Simulation summary

* MoNTa [P3m1, No. 156]: GGA-PBEsol mean atomic volume 12.7 Å³/atom [experimental value: MoNTa (P4/nmm): volume 12.34 Å³/atom (diffraction)]
* CdHgS<sub>2</sub> [R3m, No. 160]: Stillinger-Weber (force field) mean atomic volume 25.0 Å³/atom
* Ag2TaNbO6 [R3]: rev-vdW-DF2 mean atomic volume 12.3 Å³/atom
* MoS<sub>4</sub>W [Pm, No. 6], (001) in-plane biaxial strain of +1%: PBE+D3(BJ) mean atomic volume 17.5 Å³/atom
* O<sub>6</sub>Sr<sub>2</sub>TiZr [P4mm, No. 99]: GGA-PBE mean atomic volume 13.5 Å³/atom
* Pb2SnTiO6 [P4/mmm]: GGA-PBEsol mean atomic volume 13.0 Å³/atom
* Ga<sub>2</sub>In<sub>4</sub>LuY [Pmm2, No. 25], (001) in-plane biaxial strain of +1%: SevenNet-0 (machine-learned potential) mean atomic volume 23.2 Å³/atom
* As<sub>4</sub>Cr<sub>3</sub>Ru [P2/m, No. 10]: GGA-PBEsol mean atomic volume 15.5 Å³/atom
* cubic barium zirconate: AM05 mean atomic volume 14.7 Å³/atom [experimental value: volume 14.73 Å³/atom (diffraction)]
* TiSiC2 [P63mc]: GGA-PBE mean atomic volume 11.8 Å³/atom
* CuC<sub>5</sub>N<sub>3</sub>H<sub>4</sub>S [P2<sub>1</sub>, No. 4], under 2 GPa pressure: r2SCAN+rVV10 mean atomic volume 10.3 Å³/atom [experimental value: CuC5N3H4S (P21) at ambient pressure: volume 12.08 Å³/atom (293 K, diffraction)]
* Al<sub>6</sub>NbW [P4/mmm, No. 123], under 8 GPa pressure: r²SCAN mean atomic volume 14.6 Å³/atom
* O<sub>8</sub>Ta<sub>3</sub>W [Cm, No. 8], under 6 GPa pressure: PET-OMat-S (machine-learned potential) mean atomic volume 13.5 Å³/atom
* NaCa2Nb3O10 [P4/mmm]: r²SCAN mean atomic volume 14.1 Å³/atom
* φ-AgIn<sub>2</sub>: r²SCAN mean atomic volume 22.5 Å³/atom [experimental value: volume 22.17 Å³/atom (diffraction)]
* Al2NP [P3m1]: GGA-PBE mean atomic volume 15.2 Å³/atom
* A15 GaNb<sub>3</sub> [Pm-3n, No. 223], +1.5% [001] uniaxial strain: GGA-PBE mean atomic volume 17.4 Å³/atom [experimental value: unstrained GaNb3 (Pm-3n): volume 17.21 Å³/atom (diffraction)]
* Na<sub>2</sub>NbO<sub>6</sub>Sb [R-3, No. 148], 100% unlike-species pairs, R-3 ordering: MACE-MPA-0 (machine-learned potential) mean atomic volume 13.6 Å³/atom
* SeSn<sub>2</sub>Te [Cm, No. 8]: MACE-MPA-0 (machine-learned potential) mean atomic volume 30.5 Å³/atom
* BaCd2P2 [P-3m1], at 6 GPa: PET-OMat-S (machine-learned potential) mean atomic volume 23.8 Å³/atom
* Hg<sub>2</sub>SeSnTe<sub>2</sub> [P-3m1, No. 164]: r²SCAN mean atomic volume 27.7 Å³/atom
* diamond cubic tin, under 0.5 GPa pressure: r2SCAN+D3(BJ) mean atomic volume 34.3 Å³/atom [experimental value: Sn (Fd-3m) at ambient pressure: volume 34.19 Å³/atom (diffraction)]
* CdSSeZn [P3m1, No. 156], (0001) in-plane biaxial strain of -0.5%: Stillinger-Weber (force field) mean atomic volume 23.7 Å³/atom
* Mo<sub>3</sub>S<sub>8</sub>Ta [Imm2, No. 44], (010) in-plane biaxial strain of -1.5%: GFN1-xTB (tight binding) (remark: doubtful: it relaxed to a cell whose proportions differ from the given one's by over 8%) mean atomic volume 17.0 Å³/atom